[r²SCAN] PbCu2S2Se in Cm, no. 8: calculated energy gap = 0.00 eV
[r2SCAN-L] Ti3C2N (0 1 0) surface in Immm, no. 71, 10.6 Å thick film: calculated energy gap = 0.00 eV
[r²SCAN] Zn2Hg2STe3 (0 1 0) surface in Cm, no. 8, 8.7 Å thick film: calculated energy gap = 1.47 eV
[HSE06] Ga2S5 in I4/m: calculated energy gap = 2.88 eV
[HISS] Y2Sc3GaN6 in C2/m, (100) surface, 20.6 Å film: calculated energy gap = 1.96 eV
[r²SCAN] In2GaAlSe6 in C2/c, (001) surface, 10.5 Å film: calculated energy gap = 1.70 eV
[PBEsol] Zr3Ni2Si4 in C2/m: calculated energy gap = 0.00 eV
[r²SCAN] SnIn3 (1 0 0) surface in I4/mmm, no. 139, 4.7 Å thick film: calculated energy gap = 0.00 eV
[r²SCAN] monoclinic Cu2GeS3 in Cc: calculated energy gap = 0.45 eV [measured: band gap = 1.59 eV (exciton photoluminescence)]
[PBEsol] ZrTiSi2 in Pmn21, (100) surface, 3.7 Å film: calculated energy gap = 0.00 eV
[r²SCAN] Ag6SnSb in P-6m2: calculated energy gap = 0.00 eV
[PBEsol] CuCs2BrCl6 (1 0 0) surface in I4/mmm, no. 139, 7.5 Å thick film: calculated energy gap = 0.91 eV